DFT results

We ran PBE+U on monoclinic Mn3AgNa5O6 (space group C2/c) and found that its cell volume per atom is 14.3 A^3/atom.
When monoclinic ordered Zr0.25Ti0.75O2 (space group P2) (-0.8% [001] uniaxial strain) is calculated with MACE-MPA-0 (machine-learned potential), the cell volume per atom is 11.1 A^3/atom.
We ran MACE-MPA-0 (machine-learned potential) on PbTi2SnO6 (space group P4/mmm) and found that its cell volume per atom is 12.4 A^3/atom.
When rhombohedral B4P2AsSb (space group R3m) is calculated with GFN1-xTB (tight binding), the cell volume per atom is 13.4 A^3/atom.
When monoclinic Ti2ZrN3 (space group P2/m) (-2.4% [010] uniaxial strain) is calculated with PET-OMAD-S (machine-learned potential), the cell volume per atom is 10.1 A^3/atom.
When B20 CoSi is calculated with PBE, the cell volume per atom is 10.9 A^3/atom.
We ran PBEsol on orthorhombic SnZnY (space group Ima2) and found that its cell volume per atom is 22.2 A^3/atom.
We ran MACE-MPA-0 (machine-learned potential) on tetragonal PbSn3Cd4 (space group I-42m) and found that its cell volume per atom is 27.7 A^3/atom.
When MgZnSe2 (space group P3m1) is calculated with PBEsol, the cell volume per atom is 24.3 A^3/atom.
When orthorhombic MoTi2ZrSi8 (space group C222) is calculated with SevenNet-0 (machine-learned potential), the cell volume per atom is 14.6 A^3/atom.
When hcp Ag is calculated with PBEsol, the cell volume per atom is 16.7 A^3/atom. Measurements on Ag (P63/mmc) find a volume of 17.81 Å³/atom (diffraction).
When monoclinic Ga4P3N (space group Cm) (under biaxial strain of +1.2% in the (010) plane) is calculated with SevenNet-l3i5 (machine-learned potential), the cell volume per atom is 18.7 A^3/atom.
We ran PBEsol on cubic Cs2GeF6 (space group Fm-3m) and found that its cell volume per atom is 20.0 A^3/atom. When it is measured, the volume is 20.18 Å³/atom (diffraction).
We ran PBEsol on hexagonal ordered Sn0.5Ge0.5 (space group P6_3/mmc) and found that its cell volume per atom is 23.4 A^3/atom.
When orthorhombic ordered K0.5Li0.5TaO3 (space group Pmm2) is calculated with PBEsol, the cell volume per atom is 12.5 A^3/atom.
When orthorhombic SnZnPAs (space group Pmm2) (+1% [010] uniaxial strain) is calculated with PBE, the cell volume per atom is 24.8 A^3/atom.